Simulation summary

- Li₂ZrTeO₆ [R3, no. 146]: GGA-PBE K_0 123 GPa
- Ta2Nb2Pd [Fmmm]: r²SCAN K_0 192 GPa
- SrLaV2O6 [Fm-3m]: r²SCAN K_0 201 GPa
- Mn₃Al₂Ge₃O₁₂ garnet: r2SCAN+U K_0 157 GPa
- PdPtCuGa [I4̄m2, no. 119]: r²SCAN K_0 195 GPa
- CaZnAl [P6₃/mmc, no. 194]: r²SCAN K_0 47 GPa
- CaPb2TeO6 [P21/c]: r²SCAN K_0 96 GPa
- Ag₂HgP₂ [C2/m, no. 12]: r2SCAN+rVV10 K_0 81 GPa
- LaMgAl [Imma, no. 74]: r²SCAN K_0 52 GPa
- RuZn₃ [Pm3̄m, no. 221]: r²SCAN K_0 160 GPa
- KZn₄Sb₃ [P4/mmm, no. 123]: r2SCAN+rVV10 K_0 32 GPa
- Tl₂Mo₆Te₃S₃ [P6̄2m, no. 189], spin polarization neglected: r²SCAN K_0 41 GPa
- NaLi₂Sc₃F₁₂ [P3, no. 143]: r²SCAN K_0 105 GPa
- alpha-LiNH₂: GGA-PBE K_0 24 GPa
- EuBeSi [I4₁md, no. 109]: r²SCAN K_0 68 GPa
- Li₂ZrN₂ [P3̄m1, no. 164]: r²SCAN K_0 143 GPa
- Na₂SnF₆ [P4₂/mnm, no. 136]: r²SCAN K_0 41 GPa
- Nb7Sb [P4/mmm]: GGA-PBE K_0 164 GPa
- BaP₂N₄ [P3̄1m, no. 162]: r²SCAN K_0 122 GPa
- Li₂C₃Se [R32, no. 155]: r²SCAN K_0 59 GPa
- NbSiAs [P4/nmm]: GGA-PBE K_0 152 GPa
- hcp Zr: GGA-PBE K_0 94 GPa; vs measured: bulk modulus 95.3 GPa (polycrystal, ultrasonic interferometry)
- La₂NiZn₃ [Cm, no. 8]: GGA-PBE K_0 59 GPa
- PdRhTe [Pnma, no. 62]: r²SCAN K_0 142 GPa
- TlHgF₃ [R3m, no. 160]: r²SCAN K_0 39 GPa
- NiCoSe2 [P-3m1]: r²SCAN K_0 91 GPa
- Sc₂CrBe₃ [R3̄m, no. 166]: r²SCAN K_0 85 GPa
- AgPbI₃ [P2₁/m, no. 11]: r2SCAN+rVV10 K_0 13 GPa
- TlPO₃ [Pnma, no. 62]: r2SCAN+rVV10 K_0 29 GPa
- spinel Sn₃N₄: GGA-PBE K_0 160 GPa; vs measured: bulk modulus 149 GPa (γ, spinel, equation of state)
- TiNiAs [F4̄3m, no. 216]: r²SCAN K_0 157 GPa
- SiO2 [I-42d]: r²SCAN K_0 26 GPa; vs measured: SiO2 (amorphous): bulk modulus 36.5 GPa (isothermal)